crystal	symmetry	system	method	remark	result	expt.
ordered Ta₀.₅Nb₀.₅Co₃	#225	-	r2SCAN	-	EPC constant λ 0.174; electronic MFP λ_e (T = 300 K) 13.44 nm	-
Zn2SnS4	I-4	-	SevenNet-l3i5+D3(BJ) (machine-learned potential)	-	wavenumber of the lowest-lying optical phonon at the Brillouin zone centre (negative if imaginary) 89.62 cm-1	-
Sc₄Ga₃Si₅	#8	-	r2SCAN+D3(BJ)	-	E_form -0.5 eV per atom	-
ordered Ta₀.₂Nb₀.₈	#2	-	BEEF-vdW	-	density of states within about 0.4 eV of the Fermi energy 1.452 states/eV per atom	-
ordered Ga₀.₆₂₅Al₀.₃₇₅Sb₀.₂₅As₀.₇₅	#38	-	HSE06	-	E_form -0.4 eV per atom	-
CdLaAg₂	#166	-	TPSS	-	E_form -0.2 eV per atom	-
Mn₄Pd₄Ge	#139	constrained to the Ag₄Pd₄Ge lattice	PBEsol	-	density of states within about 0.2 eV of the Fermi energy 0.688 states/eV per atom; spin polarisation of the electronic states near the Fermi level -40.55 %; highest spin moment of any atom 3.861 μB	-
Na₂BeS₂	#72	-	mBEEF	doubtful	electron band mass 0.35 m₀	-
KBeSb	#194	-	mBJ	-	computed minimum direct band gap 2.218 eV	-
TiWGe	#107	-	optB88-vdW	-	elastic stiffness constant C13 116.0 GPa; elastic stiffness constant C33 346.2 GPa; elastic stiffness constant C44 89.36 GPa; Poisson's ratio (Hill) 0.282; polycrystalline longitudinal sound velocity 5.365 km s⁻¹; transverse acoustic velocity v_T in polycrystalline form 2.958 km s⁻¹	-
Sn3SSe5	P3m1	at 2 GPa	HSE06+D3(BJ)	-	computed minimum direct band gap 1.573 eV	Sn3SSe5 (alloy, P-3m1) at ambient pressure: optical gap 1.41 eV (300 K, piezoreflectance)
Ba₂LuPdO₆	#225	-	PBEsol	without LO-TO splitting	highest Γ-point phonon frequency 698 cm-1	-
TaWV₂Ge₂	#99	-	OFR2	-	mean atomic volume 15 Å³/atom	-
Cd₂SiS₄	#121	+2% strain applied along the [100] axis	r2SCAN+D4	-	average electronic part of the relative permittivity 4.848; mean long-wavelength refractive index 2.202	-
Au₂CuIn	#139	-	PET-OMat-S (machine-learned potential)	-	polycrystalline shear modulus in the Voigt-Reuss-Hill approximation 12.51 GPa; Young's modulus (Voigt–Reuss–Hill average) 36.11 GPa; elastic stiffness constant C11 115.6 GPa; elastic stiffness constant C12 99.77 GPa; elastic stiffness constant C13 99.41 GPa; elastic stiffness constant C33 114.9 GPa	-
Pb₂Sn₃HgS₆	#8	-	rVV10	-	electron band mass 0.23 m₀	-
hexagonal close-packed lead	-	hexagonal close-packed starting structure	r2SCAN	-	wavenumber of the lowest-lying optical phonon at the Brillouin zone centre (negative if imaginary) 19.43 cm-1	-
ordered Mg₀.₅Zn₀.₅S₀.₇₅Se₀.₂₅	#6	-0.8% strain applied along the [010] axis	PBEsol	-	elastic strain energy 0.291 meV atom⁻¹; uniaxial normal stress (compression negative) -0.540 GPa	-
Y₃PdCu₂	#123	-	HSE06	-	elastic stiffness constant C33 124.2 GPa; elastic stiffness constant C44 34.46 GPa; Poisson's ratio (Hill) 0.283; polycrystalline longitudinal sound velocity 4.396 km s⁻¹; transverse acoustic velocity v_T in polycrystalline form 2.417 km s⁻¹; elastic Debye temperature θ_D 288.8 K	-
Ta₅WLi₄	#65	-	MACE-MPA-0 (machine-learned potential)	doubtful: it relaxed to a cell whose proportions differ from the given one's by over 8%	polycrystalline shear modulus in the Voigt-Reuss-Hill approximation 18.53 GPa; Young's modulus (Voigt–Reuss–Hill average) 48.07 GPa; highest Gamma-point phonon wavenumber of the calculated cell 339.3 cm-1; Poisson's ratio (Hill) 0.297; polycrystalline longitudinal sound velocity 2.483 km s⁻¹; transverse acoustic velocity v_T in polycrystalline form 1.335 km s⁻¹	-
Hf₂MnRu	#225	constrained to the Ta₂MnRu lattice	HSE12	-	density of states within about 0.2 eV of the Fermi energy 0.313 states/eV per atom; highest spin moment of any atom 0.067 μB	-
TiNbMo6	Amm2	-	PBEsol	-	wavenumber of the lowest-lying optical phonon at the Brillouin zone centre (negative if imaginary) 177.5 cm-1; EPC constant λ 0.273; electronic MFP λ_e (T = 300 K) 14.37 nm	-
LuZnAl	#74	constrained to the LaZnAl lattice	PBEsol	-	ħω_p (directional average) 5.014 eV; ρ_0λ averaged over transport directions 12.09 10⁻¹⁶ Ω m²	-
Ba₂RuRhGe₂	#115	-1% strain applied along the [100] axis	PBEsol+DMFT	-	computed band-gap energy 0.0 eV	-